1. CaMg2NSb [P4/mmm]: r²SCAN volume 18.6 Å³ per atom
2. Cd4Mg2Se5Te [Cm]: PBEsol formation energy -0.72 eV per atom
3. NaBrCl2 [R-3m]: r²SCAN (remark: doubtful: it relaxed to a cell whose proportions differ from the given one's by over 8%) hole mass (harmonic mean over directions) 1.626 m_e
4. NbVSi [P4/nmm]: r²SCAN resistivity times mean free path, ρλ (along c) 12.70 10⁻¹⁶ Ω m²
5. TaSn2 [I4/mcm]: HSE06 density of states within about 0.4 eV of the Fermi level 0.451 states/eV per atom
6. CoSi [Immm], +3.38% shear strain between [010] and [001]: GFN1-xTB (tight binding) lowest optical phonon at the zone centre (negative if imaginary) 137.6 cm⁻¹
7. Ba2ZnTeO6 [Fm-3m]: PBEsol Poisson's ratio (Hill average) 0.296, longitudinal speed of sound in a polycrystal 5.536 km/s, transverse speed of sound in a polycrystal 2.979 km/s, elastic Debye temperature 417.3 K
8. NbRuPdCu [Pmmm]: r²SCAN formation energy -0.23 eV per atom
9. rutile SnO2 [P42/mnm], +1.5% biaxial strain in the (100) plane: PBEsol+D3(BJ)-ATM+SOC lowest optical phonon at the zone centre (negative if imaginary) 106.4 cm⁻¹
10. antiperovskite K3OBr: PBEsol bulk modulus 22 GPa
11. NaLi2O9 [Imm2]: PBEsol longitudinal speed of sound in a polycrystal 5.116 km/s, transverse speed of sound in a polycrystal 2.778 km/s, elastic Debye temperature 421.2 K
12. K2MnCl4Br2 [I4/mmm], -1.2% biaxial strain in the (001) plane: HSE06 computed band gap 1.36 eV
13. Nb2AuC [R-3m], +0.5% biaxial strain in the (10-10) plane: HSE06 computed band gap 0.00 eV
14. 2H delafossite CuAlO2, -1% biaxial strain in the (11-20) plane: PBEsol volume 9.9 Å³ per atom; vs lab value: unstrained CuAlO2 (P63/mmc): volume = 9.99 Å³/atom (diffraction)
15. CoNi2Ga [P4/mmm]: HISS (remark: doubtful: the cell isn't fully relaxed) lowest optical phonon at the zone centre (negative if imaginary) 164.4 cm⁻¹
16. CuAl6Ge2 [P-62m]: PBEsol density 4.185 g/cm³, mean distance to the nearest neighbour 2.543 Å, lattice constant a 6.681 Å, lattice constant c 3.805 Å, mean distance from the Cu site to its 9 nearest neighbours 2.528 Å
17. SrCaCu4Si4 [Cmmm]: PET-OMAD-S (machine-learned potential) bulk modulus 88 GPa
18. Ti2CO [I41/amd]: PBEsol bulk modulus 244 GPa
19. Y3Au2Ag [P4/mmm]: r2SCAN+D3(BJ)+SOC volume 22.8 Å³ per atom
20. TiGaAl2 [I4/mmm]: SCAN density of states within about 0.2 eV of the Fermi level 0.377 states/eV per atom, mean Fermi velocity 5.515 10⁵ m/s
21. orthorhombic KNbO3, +2.4% biaxial strain in the (001) plane: r²SCAN volume 13.5 Å³ per atom; vs lab value: unstrained KNbO3 (Amm2): volume = 12.94 Å³/atom (diffraction)
22. MgTi2Ta [Cmmm]: PET-MAD-S 1.6 (machine-learned potential) (remark: doubtful: it relaxed to a cell whose proportions differ from the given one's by over 8%; without LO-TO splitting) highest zone-center phonon 239 cm⁻¹
23. CuCdI3 [C2/m]: HSE06+D3(BJ) computed smallest direct gap 2.646 eV, hole mass (harmonic mean over directions) 1.074 m_e, shear modulus (Hill average) 10.63 GPa, Young's modulus (Hill average) 27.94 GPa, Poisson's ratio (Hill average) 0.315
24. Sn2S3 [P-3m1], on the lattice of Sn2Se3: rVV10 density of states within about 0.2 eV of the Fermi level 0.349 states/eV per atom
25. NbW2S4Te2 [Cm]: rVV10 volume 21.6 Å³ per atom
26. CNH6F [R3m], +1.5% biaxial strain in the (0001) plane: LDA energy relative to the unstrained cell 0.460 meV/atom, mean in-plane stress, positive in tension 0.740 GPa
27. ScInAl2N4 [P2/m]: TM computed smallest direct gap 1.950 eV
28. V4GaSnC2 [P-6m2]: PET-OMat-S (machine-learned potential) bulk modulus 153 GPa
29. CaGeP2 [I-42d]: SevenNet-0 (machine-learned potential) formation energy -0.54 eV per atom
30. HfTiIr2Au2Ga2 [P-4m2]: HSE06 formation energy -0.55 eV per atom
31. VPtGe [P21/m]: HSE06 formation energy -0.56 eV per atom
32. TiIrCu2 [P4/mmm]: PET-OMat-S (machine-learned potential) (remark: without LO-TO splitting) highest zone-center phonon 255 cm⁻¹